Crystal	Space group	Case	Functional	Remark	Result	experimental value
Ga3PAs2	P3m1	+1% uniaxial strain along [0001]	PBEsol	-	calculated band gap 0.68 eV	-
GaIrV	I4mm, No. 107	-	PBEsol	-	product of resistivity and electron mean free path, averaged over directions 10.84 10⁻¹⁶ Ω m²; in-plane ρ0 × λ (⊥ c) 13.69 10⁻¹⁶ Ω m²; c-axis resistivity scaling figure of merit (ρ0λ) 7.655 10⁻¹⁶ Ω m²; Voigt-Reuss-Hill Poisson ratio ν_VRH 0.307; vL (polycrystal) 5.219 km/s; S-wave velocity of the polycrystalline material 2.756 km/s	-
zirconium germanate	C2/m, No. 12	-	TM	doubtful: it includes the strain energy of another functional's geometry	formation energy from the elements -2.54 eV/atom	-
CaAu2Si2	I4/mmm	-	HSE06	-	volume per atom 18.9 Å^3/atom	volume 18.70 Å³/atom (diffraction)
InN	F-43m	-2.4% biaxial strain in the (001) plane	PBEsol	-	volume per atom 15.2 Å^3/atom	unstrained InN (P63mc): volume 15.39 Å³/atom (diffraction)
NaHClBr	Cm, No. 8	-	HISS+SOC	-	calculated band gap 6.21 eV	-
HgNa4P2	R-3m, No. 166	-	LDA	-	volume per atom 24.7 Å^3/atom	volume 26.32 Å³/atom (diffraction)
Cu4ScMg	F-43m, No. 216	uniaxially strained by -1% along [111]	PBEsol	-	volume per atom 14.0 Å^3/atom	-
GaAs	I4mm	-	LDA	-	near-Fermi-level density of states (DOS, window half-width ≈ 0.2 eV) 0.404 states/eV per atom; ⟨vF⟩ 8.693 10⁵ m/s; Drude plasma energy ħω_p averaged over directions 7.032 eV; unscreened plasma energy in the basal plane 8.198 eV; c-axis unscreened plasma energy 3.730 eV; product of resistivity and electron mean free path, averaged over directions 10.36 10⁻¹⁶ Ω m²	-
lanthanum nickel borocarbide	I4/mmm, No. 139	at the lattice parameters of LaIr2B2C	HSE06	without LO-TO splitting	highest-frequency Γ mode without LO–TO splitting 1157 cm⁻¹	-
Ta2TiB6	P6/mmm	-	rev-vdW-DF2	doubtful: it includes the strain energy of another functional's geometry	formation energy from the elements -0.85 eV/atom	-
LiAgIn2S4	I-4	-	PET-OMat-S (machine-learned potential)	-	lowest optical phonon frequency at Γ (imaginary shown as negative) 50.68 cm⁻¹	-
InBN2	P-4m2, No. 115	under 1.5 GPa pressure	PBEsol	-	lowest optical phonon frequency at Γ (imaginary shown as negative) 244.3 cm⁻¹	-
Fe2Na2OSe2	I4/mmm, No. 139	-	WC	-	volume per atom 17.3 Å^3/atom	-
Mg3CaSe4	Cm, No. 8	under 2 GPa pressure	evGW0@PBEsol	-	calculated band gap 3.24 eV	-
NbTaHf	P3m1, No. 156	-	r²SCAN	-	near-Fermi-level density of states (DOS, window half-width ≈ 0.2 eV) 1.236 states/eV per atom; ⟨vF⟩ 3.297 10⁵ m/s; Drude plasma energy ħω_p averaged over directions 5.033 eV; unscreened plasma energy in the basal plane 4.460 eV; c-axis unscreened plasma energy 6.018 eV; product of resistivity and electron mean free path, averaged over directions 8.082 10⁻¹⁶ Ω m²	-
Cs4CdHgBr2	Amm2	-	optB88-vdW	-	volume per atom 51.5 Å^3/atom	-
vanadium diantimonide	I4/mcm, No. 140	(110) biaxial strain, ε = -3%	PBEsol	-	calculated band gap 0.00 eV	-
TaLuN2O	Fmm2, No. 42	-	TASK	doubtful	direction-averaged hole mass mh (harmonic mean) 1.867 m_0	-
Ba4Zn2SbAsBi2	Cm, No. 8	-	PBEsol	-	lowest optical phonon frequency at Γ (imaginary shown as negative) 36.36 cm⁻¹	-
GaAl2Cd3Ir6	Cmmm, No. 65	-	HSE06	-	near-Fermi-level density of states (DOS, window half-width ≈ 0.4 eV) 0.232 states/eV per atom; maximum zone-centre phonon frequency ω_max of the modelled cell 351.2 cm⁻¹	-
Heusler SnNi2Ti	-	-	r²SCAN+rVV10	-	volume per atom 13.8 Å^3/atom	volume 14.11 Å³/atom (diffraction)
WBaS4	I41/amd, No. 141	-	vdW-DF3-opt1	-	direction-averaged hole mass mh (harmonic mean) 2.254 m_0	-
AuLiH2	R-3m, No. 166	-	LDA	-	lowest optical phonon frequency at Γ (imaginary shown as negative) 242.7 cm⁻¹	-